Task: estimate the DFT-LDA result for Nb4Au (Fmmm).
Answer: DOS within ~0.2 eV of EF 0.913 states/eV per atom

When unstrained Pd (Fm-3m) is measured, the volume is 14.75 Å³/atom (diffraction).
Q: What does GFN1-xTB (tight binding) give for dhcp palladium (P6₃/mmc) ([112̄0] axis strained uniaxially by -1.6%)?
A: The mean atomic volume is 15.9 Å³/atom.

Task: estimate the GGA-PBEsol result for strontium oxide (P6₃/mmc) (P63/mmc symmetry prior to optimization).
Answer: energy difference ΔE vs. the rock salt (B1) structure 73.87 meV per atom

Q: What does PET-OMat-S (machine-learned potential) give for V₄CN (C2/m) (remark: without LO-TO splitting)?
A: The highest phonon wavenumber at q = 0 (without LO–TO splitting) is 714 cm-1.

Task: estimate the HISS result for HfRuCuSi₂ (I4̄m2).
Answer: theoretical band gap Eg 0.00 eV

Q: What does GGA-PBEsol give for Mg2CdZn2O5 (R-3m) (-0.75% uniaxial strain along [1-100])?
A: The min. optical phonon freq. at Γ (imag. as negative) is 71.80 cm-1.

Q: What does r²SCAN give for Ti3TaO (Pm-3m)?
A: The min. optical phonon freq. at Γ (imag. as negative) is 180.6 cm-1.

Q: What does GGA-PBEsol give for rubidium niobate (R3m)?
A: The min. optical phonon freq. at Γ (imag. as negative) is 161.2 cm-1.

Task: estimate the HSE06+D3(BJ) result for In₃GaSe₃S (Cm) (under 2 GPa).
Answer: theoretical band gap Eg 1.40 eV

Task: estimate the GGA-PBEsol result for AgAuZnGeTe₄ (I4̄).
Answer: enthalpy of formation -0.10 eV/atom

Task: estimate the r²SCAN result for TlLiZn₃O₄ (Cm).
Answer: hole effective mass mh* harmonically averaged over directions 0.875 mₑ

Task: estimate the optB86b-vdW result for V₅RuGa₂ (P4̄m2).
Answer: mean atomic volume 13.3 Å³/atom

Task: estimate the DFT-LDA result for AgNCO (P21/m) (-1% biaxial strain in the (001) plane).
Answer: strain energy 0.302 meV per atom and ⟨σ∥⟩ (tension positive) -0.343 GPa

In experiments on AlAs (F-43m), the smallest direct gap is 3.13 eV (Γ point).
Task: estimate the GGA-PBEsol result for WZ aluminum arsenide.
Answer: theoretical direct band gap 1.683 eV

Task: estimate the PBEsol+D3(BJ) result for KCd₂InSe₄ (I4̄2m) (+1% isotropic strain within the (001) plane).
Answer: theoretical band gap Eg 0.45 eV

Task: estimate the optB88-vdW result for ordered Ge₀.₂₅Si₀.₇₅ (P2/m).
Answer: min. optical phonon freq. at Γ (imag. as negative) 79.45 cm-1